Simulation summary

beta-Y2Si2O7 (C2/m), temperature: 300 by DFT-HSE06 => lattice thermal conductivity along the c axis at 300 K (BTE, HSE06) 9.59 W/m-K [experiment: thermal conductivity = 5.4 W/(m K) (295 K)]
Ta₃RuSe₈ (Imm2) by r2SCAN, from the Fermi surface => average unscreened plasma frequency 2.10 eV
Nb8Mo6O7 (P4/mmm) by Meep, on r2SCAN => wire grid polarizer contrast ratio at 365 nm 33.5 dB, wire-grid transmittance T at λ = 365 nm 65 %
Zr(TeO3)2 (P21/c) by r2SCAN+rVV10 => shear elastic modulus 22 GPa, E 57 GPa
Sc2Mo3O12 (R-3c), window: 700 1400 by DFT-r2SCAN => position of the strongest Raman peak between 700 and 1400 cm⁻¹ 824 cm^-1, differential Raman cross-section per unit volume of the most intense peak between 700 and 1400 cm⁻¹ 226.8 10⁻⁹ per cm and steradian, total Raman dS/dΩ (non-LO modes, 700–1400 cm⁻¹) 638.6 10⁻⁹ per cm and steradian, integrated intensity of the strongest Raman peak between 700 and 1400 cm⁻¹ relative to the whole spectrum 23 %, frequency of the highest optical mode at q = 0 neglecting LO–TO splitting 1005 cm^-1
Pt₃NiHf₄ (Pmm2), (001) surface, ISPIN = 1 by DFT-r2SCAN => γ_surf 1.76 J m-2
DyCa₄O₅ (I4/m) by r2SCAN, from the optical spectrum => plasma frequency of the conduction electrons 3.71 eV
ScSbO₄ (P2₁2₁2) by DFT-r2SCAN => r2SCAN electronic dielectric constant 4.28